1. TiSe2, neutral Se_Ti defect in a sheet, supercell size: 36 atoms: PBE (remark: doubtful) work function 5.2 eV
2. CuPt-ordered In0.5Ga0.5Sb, Mg_Ga defect, site fraction 1/7: PBE substitution energy 0.1 eV
3. TaVC (space group No. 164), Mo_V defect, site fraction 1/8: r2SCAN substitution energy 0.4 eV
4. antifluorite Li2Se (space group No. 225): PBEsol+SOC calculated smallest direct gap 3.148 eV
5. L11 PtPd (space group No. 166), neutral V_Pt defect, 32-atom host supercell, Pd-rich regime: PBE (remark: doubtful: it includes the strain energy of another functional's geometry) formation energy 1.1 eV
6. InTe (space group No. 187), nanosheet, 1 monolayer: PBE+D3 calculated smallest direct gap 1.720 eV [experiment: InTe (P63/mmc): band gap = 2.1 eV (film, 1 layer, scanning tunnelling spectroscopy)]
7. ordered W0.5Mo0.5Te2 (space group No. 187), Al_Mo defect, site fraction 1/4: rev-vdW-DF2 substitution energy 2.3 eV
8. ZrS2, nanosheet: HSE06 electron affinity 5.1 eV
9. MoPt2Si3 (space group Pmc21), Al substituting for Si (next to 1 Mo, 5 Pt and 2 Si), 1 in 12: PET-MAD-S 1.6 (machine-learned potential) substitution energy -0.5 eV
10. Hg4Te3Se (space group P-43m): r2SCAN lattice constant a 6.484 Å
11. Si(111), H-capped slab of thickness 9.4 Å: PBEsol electron affinity 3.8 eV
12. Na2S3 (space group Cmc21): r2SCAN+rVV10 mean electron effective mass 0.51 electron masses